Within SCAN, HgZnSSe in P4/mmm is found to have a density of states within about 0.2 eV of the Fermi energy of 0.260 states/eV per atom and an average Fermi velocity of 6.530 10⁵ m/s.
hcp La in P63/mmc was studied in TPSS (remark: doubtful), where its average Fermi velocity equals 3.207 10⁵ m/s.
Mo6PbS8 in R-3 was studied in LDA, where its volume equals 17.9 Å^3/atom. Experiment gives it a volume of 18.63 Å³/atom (diffraction).
Within LAK, ZnNiFe4O8 in R3m is found to have a largest on-site spin moment of 4.177 μB.
Lu3Fe6Ni2Al in P63/mmc was studied in PBE, where its a-axis lattice constant equals 4.981 Å and its cell length c equals 16.41 Å.
NaYIr5Ag5 in Cmm2 was studied in PET-MAD-S 1.6 (machine-learned potential), where its volume equals 18.7 Å^3/atom.
ferruccite (NaBF4) (+2% equibiaxial strain in (001)) was studied in GW (G0W0@PBEsol), where its calculated direct gap Eg,dir equals 12.77 eV.
Pt3In5Al in P3m1 (-1.5% uniaxial strain along [0001]) was studied in PBEsol (remark: doubtful), where its E(ε) − E(0) equals 1.648 meV/atom.
Within PBE, Zr2TiSiO8 in Cmmm is found to have a volume of 11.2 Å^3/atom.
Na2TaNbAs4 in C2/m was studied in PET-OMat-S (machine-learned potential) (remark: doubtful: it relaxed to a cell whose proportions differ from the given one's by over 8%), where its B0 equals 45 GPa.
Within PET-OMat-S (machine-learned potential), TiWMo2S8 in P3m1 (remark: doubtful: it includes the strain energy of another functional's geometry) is found to have a formation energy per atom of -0.90 eV atom⁻¹.
Within rev-vdW-DF2, CdSn2CuO4 in P4mm (at 1 GPa) is found to have a volumetric strain of -3.111 %.
Within PBE, NaCl-type NaBr is found to have a mass density of 3.107 g cm⁻³, an average nearest-neighbor distance of 3.018 Å, an a-axis lattice constant of 6.036 Å and an average nearest-neighbor distance at the 6-coordinate Br site of 3.018 Å. As measured, it has a density of 3.2 g/cm³ (single crystal, 293 K) and a = 5.96 Å (rock-salt (B1), 298 K).
Within PBEsol, Ti2CrCN2 in P-3m1 (-1.5% equibiaxial strain in (11-20)) is found to have a density of states within about 0.2 eV of the Fermi energy of 0.302 states/eV per atom, a spin polarisation near the Fermi level of -19.97 %, a largest on-site spin moment of 2.174 μB, an E(ε) − E(0) of 7.962 meV/atom and an average of the two in-plane principal stresses (tension taken as positive) of -9.345 GPa.
Within PET-MAD-S 1.6 (machine-learned potential), AlBNAs in R3m is found to have a shear modulus (VRH average) of 107.8 GPa, a modulus of elasticity (Hill average) of 258.6 GPa, a C11 of 319.6 GPa, a C12 of 56.95 GPa, a C13 of 48.75 GPa and a C33 of 345.6 GPa.
Within MS2, CrB-type YSi (+1.2% equibiaxial strain in (100)) is found to have a density of states within about 0.2 eV of the Fermi energy of 0.513 states/eV per atom and an average Fermi velocity of 4.527 10⁵ m/s.
La3Fe2Ga7 in Cmmm was studied in PBE, where its largest on-site spin moment equals 1.920 μB.
Within PBEsol, Ga3As2Sb in F222 (ordered Imm2 structure) is found to have a volume of 24.6 Å^3/atom.
Gd2MnFeSi2 in P-4m2 was studied in SevenNet-l3i5 (machine-learned potential), where its shear modulus (VRH average) equals 41.65 GPa, its modulus of elasticity (Hill average) equals 109.5 GPa, its C11 equals 164.0 GPa, its C12 equals 75.33 GPa, its C13 equals 80.33 GPa and its C33 equals 105.9 GPa.
Within LDA, ZnLiAl in P4mm is found to have a density of states within about 0.2 eV of the Fermi energy of 0.348 states/eV per atom and an average Fermi velocity of 9.163 10⁵ m/s.
Within PBE, MnVO3 in R-3 (pressure: 6 GPa) (remark: doubtful) is found to have a density of states within about 0.2 eV of the Fermi energy of 0.384 states/eV per atom and a spin polarisation near the Fermi level of -62.07 %.
BiPSeTe2 in R3m was studied in PBE+D3(BJ), where its formation energy per atom equals -0.06 eV atom⁻¹.
RbI in Pm-3m (on the lattice of KI) was studied in r2SCANh, where its calculated band gap Eg equals 5.12 eV. In the lab, unstrained RbI (Fm-3m) shows a band gap of 5.8 eV.
ordered Mg0.5Zn0.5O in Cmmm (+1.6% equibiaxial strain in (001)) was studied in PBE, where its E(ε) − E(0) equals 2.838 meV/atom and its average of the two in-plane principal stresses (tension taken as positive) equals 2.263 GPa.